Calculated properties

| formula | symmetry | system | expt. | method | remark | result |
|---|---|---|---|---|---|---|
| tetragonal Si3CGe2 | I-4m2 | - | - | optPBE-vdW | - | electronic density of states near the Fermi level (within about 0.2 eV) 0.052 states/eV per atom |
| tetragonal MgGeN2 | I-42d | -3.6% (110) biaxial strain | - | PET-OMat-S (machine-learned potential) | - | strain energy 26.38 meV atom⁻¹; average in-plane stress (tensile positive) -9.568 GPa |
| orthorhombic TiHfMoC3 | Imm2 | - | - | PBEsol | - | polycrystalline longitudinal sound velocity 7.793 km s⁻¹; transverse acoustic velocity vT in polycrystalline form 4.693 km s⁻¹; θD^el 701.7 K |
| monoclinic NbOFBr2 | C2 | - | - | HSE06+D3(BJ) | - | bulk modulus 17 GPa |
| Mg3Sb2 | P-3m1 | +1.5% uniaxial strain along [0001] | - | r2SCAN | without LO-TO splitting | maximum zone-center phonon frequency (no LO-TO splitting) 248 cm^-1 |
| monoclinic W5Ti3 | Pm | - | - | PBEsol | - | room-temperature resistivity 103 μΩ cm |
| rhombohedral Hf3TaN3 | R3m | - | - | HSEsol | - | calculated VBM–CBM gap 0.0 eV |
| tetragonal BaZn2AgGe | I4mm | - | - | PBEsol | - | calculated VBM–CBM gap 0.0 eV |
| Mg6SSe5 | C2/m | - | - | SCAN+rVV10 | - | V/N 20 Å³ per atom |
| monoclinic WF5 | C2/c | +2.4% (001) biaxial strain | unstrained WF5 (C2/m): highest zone-centre phonon = 751 cm⁻¹ (powder, 295 K, ATR infrared spectroscopy) | optB88-vdW | without LO-TO splitting | maximum zone-center phonon frequency (no LO-TO splitting) 703 cm^-1 |
| Zr2TiNi | P4/mmm | - | - | r2SCAN+rVV10 | - | V/N 18 Å³ per atom |
| Mo2GeSi3 | Amm2 | - | - | HSE06 | - | electronic density of states near the Fermi level (within about 0.2 eV) 0.054 states/eV per atom |
| Li2MgZnAs2 | P-4m2 | - | - | PBEsol | - | formation energy -0.6 eV atom⁻¹ |
| BaIn2Ga2 | I4/mmm | +3.6% biaxial strain in the (110) plane | - | PET-MAD-S 1.6 (machine-learned potential) | without LO-TO splitting | maximum zone-center phonon frequency (no LO-TO splitting) 175 cm^-1 |
| orthorhombic Ti4CoPd | Cmmm | - | - | PET-OMat-S (machine-learned potential) | - | lowest zone-center optical phonon frequency (negative if imaginary) 113.0 cm^-1 |
| tetragonal Zr5Zn | P4/mmm | - | - | r2SCAN | - | unit cell dimension a 3.236 Å; unit cell dimension c 12.49 Å; ρ_calc 6.617 g/cm^3; nearest-neighbor distance averaged over all atoms 3.048 Å |